formula	symmetry	system	functional	remark	result	experiment
lithium antimonate (LiSbO3)	C2/m	-	DD-r²SCANH with spin-orbit coupling	-	calculated band-gap energy 6.38 eV	-
Cu9 Ga1 Mg2 Sn4 Te16	P-4	-	r²SCAN	-	calculated density 5.70 g/cm^3; energy relative to the most stable decomposition products 26 meV per atom; cohesive energy of the solid 3.12 eV/atom; DOS at the Fermi level 0.10 per eV per atom	-
SmBr3	Cmcm	(010) surface	r²SCAN+rVV10	4f levels left out	χ (semilocal DFT) 4.03 eV; ionisation energy I at the semilocal level 7.06 eV	-
Co15 Ni2 Sn1	P4/nmm	-	r²SCAN	the magnetic order is undecided	magnetization M 1.54 μB/atom	-
Ba1 Ga4 O7	C2/c	-	HSE	-	calculated Eg^dir 4.25 eV	-
3R-cuprous aluminate	-	-	r²SCAN	-	bulk modulus B0 190 GPa	bulk modulus = 200 GPa (high-pressure X-ray diffraction)
Gd4 Ge3 Ni1 O13	P63	-	r²SCAN	-	ΔEf -2.69 eV/atom	-
Fe3CoAl4	P4/mmm	-	r²SCAN	-	rms group velocity of electrons at the Fermi energy 3.96 10⁵ m/s; plasma energy along the a direction 2.79 eV; ħω_p,b 2.79 eV; plasma frequency ωp along c 2.65 eV	-